1. Ta2O5 (space group Cmmm): PBEsol volume 14 Å³/atom [lab value: Ta2O5 (Pmmm): volume 12.73 Å³/atom (diffraction)]
2. Sb2SeTe2 (space group R3m): vdW-DF-C09 volume 31 Å³/atom [lab value: Sb2SeTe2 (R-3m): volume 30.32 Å³/atom (302 K, diffraction)]
3. TiTaRu2 (space group Fm-3m): PBE volume 15 Å³/atom
4. rammelsbergite (NiAs2) (space group Pnnm): MACE-MPA-0 (machine-learned potential) volume 17 Å³/atom [lab value: volume 16.29 Å³/atom (diffraction)]
5. wurtzite InAs: LDA volume 27 Å³/atom [lab value: InAs (F-43m): volume 27.79 Å³/atom (diffraction)]
6. InGaSSe (space group R3m): PET-OMat-S+D3(BJ) (machine-learned potential) volume 25 Å³/atom
7. CoPt (space group C2/m): MEAM (force field) volume 13 Å³/atom [lab value: CoPt (P4/mmm): volume 13.34 Å³/atom (diffraction)]
8. CoNiSi2 (space group Pmc2_1): PBEsol volume 12 Å³/atom